LiCaFeF6 (P-31c): theory against experiment

Lattice constant a
- expt.: 5.13 Å (powder X-ray diffraction)
- calculated, PBE+U: 5.192 Å

Lattice constant c
- expt.: 9.767 Å (LiCaAlF6 type)
- expt.: 9.777 Å (powder X-ray diffraction)
- expt.: 9.777 Å (trigonal)
- expt.: 9.76 Å (powder X-ray diffraction)
- calculated, PBE+U: 9.906 Å